[r2SCAN meta-GGA] In3AlP2As2 (C2): a-axis length = 13.14 Å, unit-cell edge length b = 5.896 Å, lattice parameter c = 5.895 Å
[r2SCAN meta-GGA] NbTi(1 1 0) slab (P4/mmm), 14.5 Å thick film: surface energy = 2.14 J/m2
[MACE-MPA-0 (machine-learned potential)] TiNb2HfO8 (Cmm2): bulk modulus K = 196 GPa
[GGA-PBEsol] AlIn4N3P2 (R3m), C incorporated on the N sublattice (CN) (next to 4 In), 11.1% C doping: density of electronic states g(E) within roughly 0.4 eV on either side of the Fermi level = 0.099 states/eV per atom
[GGA-PBEsol] Rh2SrP2 (I4/mmm), neutral Sr vacancy (VSr), 25-site supercell: density of electronic states g(E) within roughly 0.4 eV on either side of the Fermi level = 0.580 states/eV per atom
[DFT-LDA] InAlS2 (C2/m): E_form = -0.91 eV per atom
[r2SCAN meta-GGA] Zn2CuTa (Cmmm): bulk modulus K = 152 GPa
[mBEEF] AlPdIrZr (F-43m): density of electronic states g(E) within roughly 0.4 eV on either side of the Fermi level = 0.533 states/eV per atom
[sX-LDA] Sr3As2 (Immm), (010) surface, 8.9 Å film: conduction band minimum below the vacuum level = 3.00 eV
[HISS] TlSbTeO6(11-20) slab (P312), 7.9 Å thick film (remark: doubtful: it includes the strain energy of another functional's geometry): surface energy = 0.88 J/m2
[HSE06 hybrid DFT] ZrAg2Cl6(0001) slab (R-3), 17.5 Å thick film: surface energy = -0.01 J/m2
[r2SCAN meta-GGA] Mn2Pd3 (I4/mmm), Pt substituting for Pd (next to 5 Mn and 9 Pd), 16.7% Pt (remark: not the ground state; doubtful: the cells may differ in a second way, such as a distortion that only some of them made, so their differences needn't come from the stated change): a-axis length = 3.004 Å, lattice parameter c = 16.62 Å, average distance from the dopant site to its 14 nearest neighbors = 2.895 Å, relative change in volume per atom = -0.179 %
[HSE06 hybrid DFT] alpha-Li2IrO3 (C2/m), (010) surface, 12.6 Å film: calculated smallest valence-to-conduction band gap at the same k-point = 1.179 eV [measured: bulk Li2IrO3 (C2/m): band gap 0.34 eV (optical conductivity onset)]
[vdW-DF3-opt1] VTi2ZrSi8 (Amm2): density of electronic states g(E) within roughly 0.4 eV on either side of the Fermi level = 0.407 states/eV per atom
[r2SCAN meta-GGA] L12 SnNi3 (Pm-3m), Zn incorporated on the Sn sublattice (ZnSn), substitution level 1/8: substitution energy = 0.44 eV
[r2SCAN meta-GGA] PtRb2H4 (P42/mnm), neutral Pt vacancy (VPt), 56-site supercell: calculated width of the largest electronic gap close to E_F = 2.569 eV, calculated electronic gap between occupied and empty levels = 2.569 eV
[PET-MAD-S 1.6+D3(BJ) (machine-learned potential)] Ag3KTe2 (C2/m): V/N = 26.9 Å³ per atom [measured: volume 27.66 Å³/atom (diffraction)]
[HSEsol] Al3Ga2O8 (C2/m): calculated bandgap = 0.00 eV
[optB86b-vdW] ordered Si1.5Ge0.5C (Pmn21): density of electronic states g(E) within roughly 0.4 eV on either side of the Fermi level = 0.126 states/eV per atom
[BLYP] IrSr4O6 (R-3c): maximum spin magnetic moment on a single atom = 0.547 μB
[PBEsol+SOC] Al3GaP3Sb (P3m1), neutral Ga vacancy (VGa), 32-site supercell (remark: doubtful: the moment doesn't fit the electron count, so bands are partly filled on this k-mesh): total spin moment per cell = 0.859 μB, maximum spin magnetic moment on a single atom = 0.205 μB, highest atom-resolved orbital moment m_L in absolute value = 0.004 μB
[DFT-LDA] Rb2K2OBr2 (I4/mmm): Hill shear modulus = 9.52 GPa, modulus of elasticity (Hill average) = 24.98 GPa, elastic tensor component C11 = 49.71 GPa, elastic tensor component C12 = 10.52 GPa, elastic tensor component C13 = 9.11 GPa
[HSE06 hybrid DFT] NiRuCaSi2 (I-4m2) (remark: doubtful: it includes the strain energy of another functional's geometry): E_form = -0.75 eV per atom
[GGA-PBEsol] TiO (Fm-3m): bulk modulus K = 249 GPa
[BLYP] MoSi2(0 0 1) slab (Pnma), 4.2 Å thick film: density of electronic states g(E) within roughly 0.2 eV on either side of the Fermi level = 0.495 states/eV per atom
[r2SCAN meta-GGA] Ir3RhAl6 (P3m1), neutral Rh-on-Al antisite (site 5 of 6), 30-atom cell, from the pure elements: energy of formation = 2.33 eV
[GGA-PBEsol] Sc5CSe4 (I4/m), Br incorporated on the Se sublattice (BrSe), substitution level 1/12: density of electronic states g(E) within roughly 0.4 eV on either side of the Fermi level = 0.482 states/eV per atom
[GGA-PBEsol] Pt4Co5 (I4/mmm): transverse acoustic velocity v_T in polycrystalline form = 2.685 km s⁻¹, Debye temperature from elastic constants = 383.1 K
[rVV10] TlWOBr4 (C2/m), neutral Br vacancy (VBr) (site 2 of 2), 28-site supercell (remark: doubtful: the cell isn't fully relaxed): density of electronic states g(E) within roughly 0.4 eV on either side of the Fermi level = 0.611 states/eV per atom
[PBEsol+DMFT] V2Ni3O8 (Cmce), Cu incorporated on the Ni sublattice (Cu_Ni) (site 2 of 2), substitution level 1/6: long-time d-shell moment in the paramagnet (maximum over sites) = 1.826 μB, max. instantaneous d moment = 1.878 μB
[r²SCAN+D3(BJ)] ScO2(0 1 0) slab (C2/m), 10.1 Å thick film: surface energy = 1.79 J/m2
[GGA-PBEsol] SrO2 (Cmcm): calculated width of the largest electronic gap close to E_F = 2.574 eV, calculated electronic gap between occupied and empty levels = 2.574 eV